rhombohedral indium gallium oxide (InGa3O6) (R-3, No. 148) / ωB97X / calculated direct band gap 9.016 eV [expt.: In0.5Ga1.5O3 (alloy, monoclinic beta-Ga2O3 type (dominant), C2/m): band gap 4.55 eV (film)]
stannite-type CuMn2InSe4 (I-42m), -0.75% biaxial strain in the (001) plane / r2SCAN+rVV10 / calculated direct band gap 1.224 eV
In4AlAs5 (R3m) / HISS / calculated direct band gap 1.167 eV / harmonic mean of the directional hole effective masses 0.149 mₑ
antiperovskite Mg3NSb, at a pressure of 2 GPa / GLLB-SC / calculated direct band gap 2.190 eV [expt.: Mg3NSb (Pm-3m): smallest direct gap 1.3 eV (film, 295 K, optical absorption onset)]
orthorhombic lithium hydroselenide (LiHSe) (Ama2, No. 40) / hybrid DFT (HSE06) / calculated direct band gap 3.702 eV
rhombohedral sodium lutetium oxide (NaLuO2) (R3m, No. 160), cell parameters taken from NaScO2 / B3PW91 / calculated direct band gap 6.412 eV
CdI2-type tin(IV) selenide / revM11 / calculated direct band gap 5.993 eV [expt.: smallest direct gap 1.62 eV (optical measurement)]
rhombohedral RbBrCl2 (R-3m, No. 166) / TASK / calculated direct band gap 3.229 eV
rhombohedral MgCd3S2Se2 (R3m, No. 160), +2% equibiaxial strain in (0001), other strain components zero / DSH / calculated direct band gap 1.575 eV
Al4PAs2Sb (I-42m), +2% uniaxial strain along [100] / hybrid DFT (HSE06) / calculated direct band gap 1.754 eV / strain energy per atom 2.314 meV atom⁻¹ / uniaxial stress σ (positive in tension) 1.637 GPa
CaTiO3 (Imma), on the lattice of CaSnO3 / r2SCAN50+SOC / calculated direct band gap 6.809 eV [expt.: unstrained CaTiO3 (orthorhombic perovskite, Pnma): smallest direct gap 3.5 eV (Gamma-Gamma, approximate)]
monoclinic SrAgI2Br (C2, No. 5), cell parameters taken from BaAgI2Br / GW (G₀W₀@r2SCAN) / calculated direct band gap 4.335 eV
ScAlN2 (P-4m2), at 4.5 GPa / GW (G₀W₀@PBE) / calculated direct band gap 4.209 eV
rhombohedral InGa4P3As2 (R3m, No. 160), at a pressure of 1.5 GPa / hybrid DFT (HSE06) / calculated direct band gap 1.669 eV
tetragonal copper mercury scandium selenide (CuHg2ScSe4) (I-4, No. 82), cell parameters taken from CuHg2AlSe4 / GW (G₀W₀@r2SCAN) / calculated direct band gap 1.266 eV
rhombohedral gallium monosulfide (GaS) (R-3m, No. 166) / DFT (LDA) / calculated direct band gap 1.582 eV [expt.: GaS (3-layer polytype, R-3m): band gap 2.55 eV (film, room-temperature photoluminescence)]
GaBP2 (P3m1), +3% biaxial strain in the (0001) plane / hybrid DFT (HSE06) / calculated direct band gap 0.979 eV / strain energy per atom 22.19 meV atom⁻¹ / mean biaxial stress (tension positive) 7.118 GPa
orthorhombic MgZn4S3Te2 (Imm2, No. 44), uniaxial strain ε = +2% along [100] / RS-DDH / calculated direct band gap 2.311 eV
monoclinic InMoO4F (C2/m, No. 12), at a pressure of 6 GPa / WC / calculated direct band gap 3.685 eV
cubic zinc(II) sulfide, uniaxial strain ε = +2% along [001] / r2SCAN+D4 / calculated direct band gap 2.695 eV [expt.: unstrained ZnS (zincblende, F-43m): band gap 3.54 eV (300 K, direct)]
monoclinic InSbS3 (C2/m, No. 12), +1% equibiaxial strain in (100), other strain components zero / DD-RSH-CAM / calculated direct band gap 1.954 eV
tetragonal Cd2SnGeN4 (I-4, No. 82), cell parameters taken from Zn2SnGeN4 / hybrid DFT (HSE06) / calculated direct band gap 1.879 eV
tetragonal potassium tetrabromopalladate (K2PdBr4) (I4/mmm, No. 139) / DSH / calculated direct band gap 4.814 eV [expt.: K2PdBr4 (P4/mmm): optical gap 1.82 eV (single crystal, 8 K, optical absorption)]
tetragonal Sr5SSe4 (I4/mmm, No. 139), at a pressure of 1 GPa / optB88-vdW / calculated direct band gap 2.184 eV
NaInSe2 (R-3m) / HSEsol / calculated direct band gap 2.088 eV
rhombohedral InAl3P2As2 (R3m, No. 160), +2% equibiaxial strain in (0001), other strain components zero / r2SCAN0 / calculated direct band gap 3.289 eV / strain energy per atom 11.04 meV atom⁻¹ / mean biaxial stress (tension positive) 3.739 GPa
SnPb4SeTe4 (C2/m), +1% uniaxial strain along [001] / SG4 / calculated direct band gap 0.288 eV
orthorhombic Ga2STe2 (Imm2, No. 44) / r2SCAN+SOC / calculated direct band gap 1.762 eV
tetragonal silver copper aluminum telluride (AgCuAl2Te4) (I-4, No. 82), +1% biaxial strain parallel to (100) / hybrid DFT (HSE06) / calculated direct band gap 2.024 eV
monoclinic tin tungsten molybdenum sulfide (SnWMoS6) (Cm, No. 8) / r2SCAN+D3(BJ) / calculated direct band gap 0.600 eV
In5As2Sb3 (Imm2), -4.5% biaxial strain in the (001) plane, other dimensions held / DFT (r2SCAN) (remark: doubtful: the gap is so narrow that the bands may be crossed or inverted) / calculated direct band gap 0.114 eV [expt.: unstrained InAs0.4Sb0.6 (alloy, F-43m): optical gap 0.1 eV (298 K, approximate composition of gap minimum; may be raised by Moss-Burstein shift, optical absorption)]
tetragonal CaGeO2S (P4mm, No. 99) / hybrid DFT (HSE06) / calculated direct band gap 1.233 eV